Computed values

We ran PBEsol on rutile OsO₂ and found that its density of states N(E) averaged over approximately EF ± 0.2 eV is 0.483 states/eV per atom, its G_Hill is 94.27 GPa, its VRH Young's modulus is 257.1 GPa, its C11 is 332.5 GPa, its C12 is 298.8 GPa and its C13 is 240.8 GPa.
When tetragonal Cu1 Ti1 (P4/mmm) (constrained to the MoCu lattice) is calculated with PBEsol, the density of states N(E) averaged over approximately EF ± 0.2 eV is 0.890 states/eV per atom, the Fermi velocity averaged over the Fermi surface is 4.396 10⁵ m/s, the maximum atom-resolved spin moment is 0.000 μ_B, the direction-averaged Drude plasma frequency is 6.400 eV, the ωp (basal plane) is 6.944 eV and the intraband plasma energy for polarisation parallel to the c axis is 5.141 eV.
We ran r2SCAN on BaNi2P2 (I4/mmm) and found that its density of states N(E) averaged over approximately EF ± 0.2 eV is 0.678 states/eV per atom, its direction-averaged Drude plasma frequency is 4.968 eV, its ωp (basal plane) is 5.645 eV, its intraband plasma energy for polarisation parallel to the c axis is 3.214 eV, its orientation-averaged ρλ product is 10.62 10⁻¹⁶ Ω m² and its ab-plane ρ × λ is 8.258 10⁻¹⁶ Ω m².
We ran r2SCAN on K (Im-3m) (-1.6% biaxial strain in the (110) plane) and found that its density of states N(E) averaged over approximately EF ± 0.2 eV is 0.700 states/eV per atom, its Fermi velocity averaged over the Fermi surface is 8.959 10⁵ m/s, its direction-averaged Drude plasma frequency is 4.269 eV, its orientation-averaged ρλ product is 22.68 10⁻¹⁶ Ω m², its ΔE vs. the undeformed cell is 0.699 meV atom⁻¹ and its mean biaxial stress (tension positive) is -0.101 GPa. Measurements on unstrained K (bcc, Im-3m) find a plasma energy of 3.72 eV (optical).
When CrB-type NbB (Cmcm) is calculated with RPBE, the density of states N(E) averaged over approximately EF ± 0.2 eV is 0.248 states/eV per atom and the Fermi velocity averaged over the Fermi surface is 5.500 10⁵ m/s.
We ran PBE on cubic F2 V1 (Fm-3m) and found that its density of states N(E) averaged over approximately EF ± 0.2 eV is 0.713 states/eV per atom, its Fermi velocity averaged over the Fermi surface is 1.768 10⁵ m/s, its spin polarisation of the electronic states near the Fermi level is 100 % and its maximum atom-resolved spin moment is 2.739 μ_B.
When Y2C (R-3m) (+4.5% biaxial strain in the (0001) plane, other dimensions held) is calculated with LDA, the density of states N(E) averaged over approximately EF ± 0.2 eV is 1.084 states/eV per atom, the Fermi velocity averaged over the Fermi surface is 1.935 10⁵ m/s, the ΔE vs. the undeformed cell is 53.84 meV atom⁻¹ and the mean biaxial stress (tension positive) is 7.934 GPa.
When bcc Nb is calculated with RPBE, the density of states N(E) averaged over approximately EF ± 0.2 eV is 1.571 states/eV per atom and the Fermi velocity averaged over the Fermi surface is 5.418 10⁵ m/s.
We ran PBEsol on hcp Ag (P6₃/mmc) (hexagonal close-packed starting structure) and found that its density of states N(E) averaged over approximately EF ± 0.2 eV is 0.290 states/eV per atom, its direction-averaged Drude plasma frequency is 9.042 eV, its ωp (basal plane) is 9.021 eV, its intraband plasma energy for polarisation parallel to the c axis is 9.084 eV, its orientation-averaged ρλ product is 8.228 10⁻¹⁶ Ω m² and its ab-plane ρ × λ is 8.023 10⁻¹⁶ Ω m². Experiment gives Ag (Fm-3m) a plasma energy of 9.2 eV (Drude fit with constant interband permittivity), a plasma energy of 8.9 eV (Drude fit to optical data) and a plasma energy of 9.01 eV (from infrared optical properties).
When trigonal Al1 Ti1 (P-3m1) is calculated with PBE, the density of states N(E) averaged over approximately EF ± 0.2 eV is 0.774 states/eV per atom and the Fermi velocity averaged over the Fermi surface is 3.651 10⁵ m/s.
We ran PW91+SOC on alpha-Sn (Fd-3m) (+2% [111] uniaxial strain, lateral dimensions fixed) and found that its density of states N(E) averaged over approximately EF ± 0.2 eV is 0.078 states/eV per atom.
We ran optB86b-vdW on B2 CoAl (Pm-3m) (-1% uniaxial strain along [001]) and found that its density of states N(E) averaged over approximately EF ± 0.2 eV is 0.417 states/eV per atom, its direction-averaged Drude plasma frequency is 4.060 eV, its ωp (basal plane) is 4.093 eV, its intraband plasma energy for polarisation parallel to the c axis is 3.993 eV, its orientation-averaged ρλ product is 16.59 10⁻¹⁶ Ω m² and its ab-plane ρ × λ is 16.01 10⁻¹⁶ Ω m².
We ran rev-vdW-DF2 on cubic ReO₃ (Pm-3m) (remark: doubtful) and found that its density of states N(E) averaged over approximately EF ± 0.2 eV is 0.229 states/eV per atom.
When tetragonal In2 Ni1 (I4/mcm) is calculated with r2SCAN, the density of states N(E) averaged over approximately EF ± 0.2 eV is 0.415 states/eV per atom.
When B2 YRh is calculated with LDA, the density of states N(E) averaged over approximately EF ± 0.2 eV is 0.525 states/eV per atom and the Fermi velocity averaged over the Fermi surface is 4.840 10⁵ m/s.
When B2 CuZn is calculated with LDA, the density of states N(E) averaged over approximately EF ± 0.2 eV is 0.243 states/eV per atom and the Fermi velocity averaged over the Fermi surface is 13.00 10⁵ m/s.
When TiAlCu2 (P4mm) (on the lattice of TiCoCu2) is calculated with LDA, the density of states N(E) averaged over approximately EF ± 0.2 eV is 0.525 states/eV per atom and the Fermi velocity averaged over the Fermi surface is 3.654 10⁵ m/s.
We ran PBEsol on trigonal Al2 Ge2 Sr1 (P-3m1) and found that its density of states N(E) averaged over approximately EF ± 0.2 eV is 0.123 states/eV per atom, its direction-averaged Drude plasma frequency is 1.710 eV, its intraband plasma energy for polarisation parallel to the c axis is 1.084 eV, its orientation-averaged ρλ product is 85.11 10⁻¹⁶ Ω m², its ab-plane ρ × λ is 67.50 10⁻¹⁶ Ω m² and its bulk resistivity × MFP, c direction is 177.9 10⁻¹⁶ Ω m².
When SrPb (Cmcm) is calculated with LDA, the density of states N(E) averaged over approximately EF ± 0.2 eV is 0.459 states/eV per atom.
When orthorhombic Nb1 W1 (Cmme) is calculated with vdW-DF, the density of states N(E) averaged over approximately EF ± 0.2 eV is 0.670 states/eV per atom and the Fermi velocity averaged over the Fermi surface is 5.879 10⁵ m/s.
We ran PBE on tetragonal C2 P1 Sc2 (I4/mmm) and found that its density of states N(E) averaged over approximately EF ± 0.2 eV is 0.295 states/eV per atom.
When hexagonal close-packed Ru is calculated with PBE, the density of states N(E) averaged over approximately EF ± 0.2 eV is 0.798 states/eV per atom and the Fermi velocity averaged over the Fermi surface is 6.559 10⁵ m/s.
We ran r2SCAN on Nb₂CGa MAX phase (P6₃/mmc) and found that its density of states N(E) averaged over approximately EF ± 0.2 eV is 0.416 states/eV per atom.
We ran PBE on δ-TiN (pressure: 4.5 GPa) and found that its density of states N(E) averaged over approximately EF ± 0.2 eV is 0.400 states/eV per atom, its Fermi velocity averaged over the Fermi surface is 7.346 10⁵ m/s, its direction-averaged Drude plasma frequency is 7.972 eV and its orientation-averaged ρλ product is 5.904 10⁻¹⁶ Ω m². As measured, TiN (Fm-3m) at ambient pressure has a plasma energy of 7 eV.